| Formula | Symmetry | System | Method | V/N [Å³/atom] | lab value |
|---|---|---|---|---|---|
| Ti3NbO8 | Pmm2 | +2.4% biaxial strain parallel to (010) | MACE-MPA-0 (machine-learned potential) | 18.5 | - |
| BiCo3InS2 | R-3m | -3% biaxial strain parallel to (0001) | PBEsol | 15.0 | - |
| HfFe2 | Fd-3m | - | PET-OMat-S (machine-learned potential) | 14.0 | - |
| MoSnS4 | P-6m2 | +1.5% biaxial strain parallel to (0001) | LDA | 19.2 | - |
| α-trisilicon tetranitride | - | - | MACE-MPA-0 (machine-learned potential) | 10.6 | volume = 10.49 Å³/atom (diffraction) |
| TiPBr | P-6m2 | +0.75% biaxial strain parallel to (0001) | vdW-DF2 | 26.0 | - |
| VSrBaO4 | Pna2_1 | - | PBE+U | 16.3 | - |
| 2H-tungsten(IV) selenide | P6_3/mmc | - | r2SCAN+rVV10 | 20.8 | volume = 20.26 Å³/atom (diffraction) |
| wurtzite aluminium nitride | P6_3mc | - | LDA | 10.2 | volume = 10.43 Å³/atom (diffraction) |
| WC-type hafnium monosulfide | - | - | PBEsol | 16.7 | - |
| Ru2Mo2CP3 | P3m1 | +2.25% biaxial strain parallel to (0001) | PET-MAD-S 1.6 (machine-learned potential) | 13.4 | - |
| open-framework elemental silicon (Si24) | - | - | spline MEAM (force field) | 21.0 | Si (Fd-3m): volume = 20.02 Å³/atom (300 K, diffraction) |